DFT results

With r²SCAN, we obtain for hexagonal BaAgAs (P6₃/mmc) a volume of 27.8 Å³/atom. As measured, BaAgAs (P63/mmc) has a volume of 27.32 Å³/atom (diffraction).